compound	space group	case	theory	atomic volume [Å³/atom]	expt.
rhombohedral Lu2TeH4	R-3m	-	r²SCAN	12.8	-
tetragonal TiMoN	P4/nmm	-	GGA-PBEsol	11.6	-
orthorhombic PtPd3	Cmmm	-	SCAN	14.7	-
La2PtPdP2	P-6m2	-	r²SCAN	21.2	-
Ca2NCl	P63/mmc	-	r²SCAN	19.1	-
MnSe	I-4m2	-	r²SCAN	24.9	MnSe (P63mc): volume 24.70 Å³/atom (diffraction)
WMo3	Immm	-	r²SCAN	15.7	-
tetragonal LaYO2H2	P-4m2	1/1 superlattice	LDA	13.0	-
hexagonal LaHgSi	P63/mmc	-	HSE	24.7	-
La2Ir2Ag	Immm	-	GGA-PBEsol	21.9	-
Cs2MnCl4Br2	I4/mmm	-	BLYP	33.3	-
Ta2CrRu	Fm-3m	-	LDA	14.6	-